Computed values

* BaPd(NO$_2$)$_4$·H$_2$O (P2$_1$/c): DFT (r2SCAN) formation energy -0.8 eV/atom
* MnNi$_2$Te$_3$ (P6$_3$/mmc): r²SCAN+rVV10 formation energy -0.3 eV/atom
* TaPd8 (I4/mmm): DFT (r2SCAN) formation energy -0.3 eV/atom
* AlMoGe (P3$_2$12): DFT (r2SCAN) formation energy -0.3 eV/atom
* TlTeS (P1): r²SCAN+rVV10 formation energy -0.2 eV/atom
* V$_2$O$_{11}$Se$_2$ (C2/c): DFT (r2SCAN) formation energy -1.4 eV/atom
* Ho$_2$Ba$_3$O$_6$ (I4/mmm): DFT (r2SCAN) formation energy -3.3 eV/atom
* MnTi$_4$Sb$_2$ (I4/mcm): DFT (r2SCAN) formation energy -0.5 eV/atom
* MoTl$_2$F$_5$ (C2/c): r²SCAN+U formation energy -2.4 eV/atom
* La2CuS4 (P21/c): DFT (r2SCAN) formation energy -1.9 eV/atom
* Pt3Al (Pm-3m): DFT (r2SCAN) formation energy -0.7 eV/atom; vs observed: Pt3Al (P4/mbm): formation enthalpy -280 kJ/mol (quoted from the de Boer 1988 and Pretorius 1991 compilations)
* PtCaSb (Pnma): r²SCAN+rVV10 formation energy -1.1 eV/atom
* α′-Ag3In (Pm-3m): DFT (r2SCAN) formation energy 0.0 eV/atom
* MnAl2Si (P63/mmc): DFT (r2SCAN) formation energy -0.2 eV/atom
* Hg4Te3Se (P-4m2): r²SCAN+rVV10 formation energy -0.2 eV/atom
* Pt$_2$Ba$_3$Sb$_3$ (Cmcm): DFT (r2SCAN) formation energy -1.1 eV/atom